Calculated properties

1. Cr3Ru in Immm: SevenNet-l3i5 (machine-learned potential) enthalpy of formation 0.04 eV/atom
2. Ti$_2$Zr$_3$HfN$_6$ in P$\bar{3}$m1: N12 V/N 10.8 A^3/atom
3. CuCd$_5$Pd$_2$ in Cmmm: GGA-PBEsol bulk elastic modulus 112 GPa
4. Au$_5$Mo in Cmmm: GGA-PBEsol (remark: not the ground state) lowest q = 0 optical phonon frequency ν$_{opt}$ (minus sign if imaginary) 70.21 cm⁻¹
5. Ga$_2$GeSe in I$\bar{4}$2d: HSE06 crystallographic density D$_x$ 5.029 g/cc, mean NN distance 2.467 angstrom, a-axis lattice constant 5.750 angstrom, cell length c 11.63 angstrom, average nearest-neighbor distance around Se (CN = 4) 2.569 angstrom
6. HfZr2S2Se2Te2 in Cm, +2.4% biaxial strain in the (001) plane: HISS (remark: doubtful) theoretical bandgap 0.41 eV
7. YTa2Ni2 in I4/mmm: r²SCAN lowest q = 0 optical phonon frequency ν$_{opt}$ (minus sign if imaginary) 42.95 cm⁻¹
8. Tl3SCl in C2/m: r²SCAN effective mass of electrons 0.39 m₀
9. TiRh2Li in P4/mmm: HSE06 enthalpy of formation -0.80 eV/atom
10. Sn$_2$GeSi in C2, -1.2% [100] uniaxial strain: HSE06 V/N 27.4 A^3/atom
11. Sb$_2$CrO$_2$Se$_3$ in I4/mmm: r²SCAN (remark: without LO-TO splitting) highest optical phonon frequency at Γ 432 cm⁻¹
12. Sc$_2$SiGeSe$_6$ in R3, -1.5% (0001) biaxial strain: rVV10 theoretical smallest valence-to-conduction band gap at the same k-point 1.242 eV
13. AlPtNb$_6$ in Pm$\bar{3}$: PET-MAD-S 1.6 (machine-learned potential) aggregate compressional wave velocity V$_P$ 4.767 km/s, aggregate shear-wave velocity V$_S$ 2.280 km/s, Θ$_D$ (elastic) 294.2 K
14. PbCs$_2$ClBr$_5$ in I4mm: LDA V/N 32.2 A^3/atom
15. NaZnAsO$_4$ (sodium zinc arsenate) in I$\bar{4}$, +2% [100] uniaxial strain, lateral dimensions fixed: r²SCAN static dielectric constant ε$_0$ 7.2
16. InSc$_2$Ag in P4/mmm: HSE12 DOS within ~0.2 eV of E$_F$ 0.429 states/eV per atom
17. TiNbMoZn in P4mm, -2% uniaxial strain along [001]: HSE06 (remark: without LO-TO splitting) highest optical phonon frequency at Γ 294 cm⁻¹
18. Mg2GaSn in I4/mmm: HISS+SOC V/N 21.1 A^3/atom
19. Al$_3$GaN$_4$ in C2/m, external pressure of 4 GPa: r²SCAN a-axis lattice constant 9.534 angstrom, lattice constant b 2.874 angstrom, cell length c 4.980 angstrom, crystallographic density D$_x$ 5.108 g/cc, mean NN distance 2.015 angstrom, shortest Ga nearest-neighbour distance 2.061 angstrom
20. NiPt in R$\bar{3}$m: r2SCAN+rVV10 net magnetic moment μ 0.56 μB/atom [lab value: Ni0.5Pt0.5 (alloy, Fm-3m): saturation moment per atom = 0.22 μB (average moment per atom)]
21. Hf2SnGeO8 in Cmm2: HSE03 theoretical smallest valence-to-conduction band gap at the same k-point 4.045 eV
22. CdMgK$_2$P$_2$ in P$\bar{4}$m2: HSE06 theoretical smallest valence-to-conduction band gap at the same k-point 1.791 eV
23. cinnabar (mercury(II) sulfide): PET-MAD-S 1.6+D3(BJ) (machine-learned potential) V/N 23.9 A^3/atom [lab value: volume = 23.55 Å³/atom (diffraction)]
24. SnPb$_4$Te$_5$ in C2/m: LDA (remark: doubtful) effective mass of electrons 0.11 m₀
25. AlGa$_2$BP$_4$ in P3m1: TASK theoretical smallest valence-to-conduction band gap at the same k-point 1.186 eV
26. WPbS$_4$ in P1: BEEF-vdW DOS within ~0.4 eV of E$_F$ 0.505 states/eV per atom
27. Zn$_3$Mg$_3$S$_2$Se$_4$ in Cm: GGA-PBEsol hole effective mass m$_h$* harmonically averaged over directions 0.466 m₀, Voigt–Reuss–Hill shear modulus 20.84 GPa, E$_{VRH}$ 55.91 GPa, polycrystalline Poisson's ratio ν (Hill average) 0.341, aggregate compressional wave velocity V$_P$ 4.713 km/s
28. Ga$_4$InPAs$_4$ in R3m: GFN1-xTB (tight binding) elastic constant C$_{44}$ 22.31 GPa, polycrystalline Poisson's ratio ν (Hill average) 0.306, H$_V$ (empirical estimate) 4.070 GPa, aggregate compressional wave velocity V$_P$ 4.383 km/s, aggregate shear-wave velocity V$_S$ 2.317 km/s, Θ$_D$ (elastic) 267.5 K
29. NbTi$_2$HfN$_4$ in P3m1: GGA-PBEsol elastic constant C$_{33}$ 622.2 GPa, elastic constant C$_{44}$ 110.3 GPa, polycrystalline Poisson's ratio ν (Hill average) 0.271, aggregate compressional wave velocity V$_P$ 7.669 km/s, aggregate shear-wave velocity V$_S$ 4.298 km/s, Θ$_D$ (elastic) 658.2 K
30. TiGaAl in P4/nmm: r2SCAN-L (remark: doubtful: it includes the strain energy of another functional's geometry) enthalpy of formation -0.34 eV/atom
31. Be$_4$Te$_3$Se in Amm2, +2% (010) biaxial strain: GFN1-xTB (tight binding) lowest q = 0 optical phonon frequency ν$_{opt}$ (minus sign if imaginary) 44.28 cm⁻¹
32. rocksalt aluminium nitride, -1% (110) biaxial strain: QSGW theoretical smallest valence-to-conduction band gap at the same k-point 8.749 eV [lab value: AlN (F-43m): smallest direct gap = 5.93 eV (film, spectroscopic ellipsometry)]